Calculated properties

1. yttrium scandium indium nitride (YSc2InN4) (#66): PW91 (remark: doubtful: it includes the strain energy of another functional's geometry) energy relative to the I4/mmm ordering -30.49 meV/atom
2. pyrite-type palladium diarsenide: r²SCAN bulk elastic modulus 121 GPa
3. PbSrSbI (#25), lattice parameters set to SrPbAsI values: revTPSS theoretical minimum vertical band gap 1.109 eV
4. Sc2GeSiO7 (Cm): SevenNet-0+D3(BJ) (machine-learned potential) minimum optical phonon frequency ω_min at the Γ point (imaginary modes negative) 88.48 cm-1
5. LuF3 (P-3m1), at 4 GPa: GGA-PBEsol (remark: without LO-TO splitting) highest-frequency Γ mode without LO–TO splitting 472 cm-1; vs experiment: LuF3 (Pnma) at ambient pressure: highest zone-centre phonon 528 cm⁻¹ (295 K, polarized Raman)
6. Rb5KCo2O5 (Cm): r²SCAN highest spin moment of any atom 2.470 μB
7. L10 RhTi: GGA-PBE unit cell dimension a 2.960 Å, lattice constant c 3.415 Å, theoretical density 8.369 g cm⁻³, average nearest-neighbor distance 2.701 Å, minimum distance from Ti to its nearest neighbors 2.701 Å, maximum first-shell bond length around titanium 2.960 Å; vs experiment: a = 4.173 Å (CuAu type); RhTi (phase not stated): density 8.31 g/cm³
8. intermetallic Fe8CuNi3 (#164): GGA-PBEsol net magnetization 1.8 Bohr magnetons per atom
9. FeSe (P4/nmm), -0.5% biaxial strain in the (001) plane: rev-vdW-DF2 (remark: doubtful) theoretical band gap Eg 0.0 eV
10. tantalum titanium silicide (TaTi3Si4) (#47), -2.4% equibiaxial strain in (100): LDA mean atomic volume 14 Å^3/atom
11. gamma-triphosphorus pentanitride, +1.2% equibiaxial strain in (001): PET-OMat-S (machine-learned potential) ΔE vs. the undeformed cell 4.713 meV/atom, half-trace of the in-plane stress tensor (compression negative) 6.338 GPa
12. intermetallic WMo6 (#69), -2% equibiaxial strain in (010): PET-MAD-S 1.6 (machine-learned potential) ΔE vs. the undeformed cell 14.26 meV/atom, half-trace of the in-plane stress tensor (compression negative) -7.396 GPa
13. TaVCN (P-6): vdW-DF2 (remark: doubtful: it includes the strain energy of another functional's geometry) enthalpy of formation -0.6 eV/atom
14. tin nickel bromide (SnNiBr4), freestanding sheet, lattice parameters set to CoNiBr4 values: GGA-PBE theoretical band gap Eg 0.0 eV
15. intermetallic MnFe3Ni3Co (#25), at p = 6 GPa: r²SCAN N(E) within ~0.4 eV of EF 0.781 states/eV per atom, DOS spin polarization near EF -63.25 %, highest spin moment of any atom 3.375 μB
16. Cs2Sn2Cl3Br3 (Pmmm): GGA-PBE theoretical density 3.703 g cm⁻³, average nearest-neighbor distance 3.082 Å, unit cell dimension a 5.766 Å, b-axis lattice constant 5.895 Å, lattice constant c 11.21 Å
17. FeSi-type ruthenium monosilicide (#198), +1.5% equibiaxial strain in (110): GGA-PBE (remark: doubtful: the gap is so narrow that the bands may be crossed or inverted) theoretical band gap Eg 0.1 eV; vs experiment: unstrained RuSi (P213): band gap 0.31 eV (activated resistivity)
18. LiBaP (P-62m): GGA-PBE enthalpy of formation -0.9 eV/atom
19. mercury platinum phosphide (HgPtP) (#129), at p = 1.5 GPa: r²SCAN mean atomic volume 18 Å^3/atom
20. thorium technetium silicide (ThTc2Si2) (#139), +1.6% biaxial strain in (001), no Poisson relaxation: GGA-PBEsol N(E) within ~0.2 eV of EF 0.972 states/eV per atom, half-trace of the in-plane stress tensor (compression negative) 5.084 GPa
21. wurtzite indium nitride: GGA-PBEsol mean atomic volume 15 Å^3/atom; vs experiment: volume 15.39 Å³/atom (diffraction)
22. intermetallic PdFe (#166): GGA-PBEsol N(E) within ~0.2 eV of EF 0.918 states/eV per atom, ⟨vF⟩ 3.686 10⁵ m/s, DOS spin polarization near EF -68.47 %, highest spin moment of any atom 2.886 μB; vs experiment: PdFe (CuAu (L1_0) type, ordered, P4/mmm): ordered moment 2.9 μB (for Fe, extrapolated to 0 K, neutron diffraction and magnetization)
23. aluminum gallium nitride (Al5GaN6) (#157): r²SCAN c13 102.4 GPa, c33 394.9 GPa, c44 117.3 GPa, Poisson's ratio (Voigt–Reuss–Hill average) 0.243, empirically predicted hardness HV 19.55 GPa, isotropic aggregate VP 10.04 km s⁻¹
24. cotunnite (lead chloride) (#62), +0.75% equibiaxial strain in (010): LDA (remark: doubtful) CBM effective mass 0.85 mₑ